Computed values

We ran r2SCAN on LaYAgZn [F-43m] and found that its volume is 25.4 Å³ per atom.

We ran r2SCAN on GaAl2B2As5 [Imm2] and found that its volume is 18.9 Å³ per atom.

We ran SevenNet-l3i5 (machine-learned potential) on Zn2ZrY [Fm-3m] and found that its volume is 20.6 Å³ per atom.

We ran PET-OMat-S (machine-learned potential) on RhAl7 [P4/mmm] and found that its volume is 15.5 Å³ per atom.

When α-tin monosulfide [Pnma] (+1% (100) biaxial strain) is calculated with PBEsol (remark: doubtful: it relaxed to a cell whose proportions differ from the given one's by over 8%), the volume is 23.7 Å³ per atom. Measurements on unstrained SnS (Pnma) find a volume of 24.31 Å³/atom (diffraction).

We ran PET-MAD-S 1.6 (machine-learned potential) on palladium monosilicide (PdSi) [Cmcm] and found that its volume is 15.9 Å³ per atom. In experiments on PdSi (Pnma), the volume is 14.51 Å³/atom (diffraction).

When MgTlO6I [P312] (at 8 GPa) is calculated with r2SCAN, the volume is 11.5 Å³ per atom.

We ran r2SCAN+D3(BJ) on PtSnHfSe6 [R3] (at 3 GPa) and found that its volume is 22.9 Å³ per atom.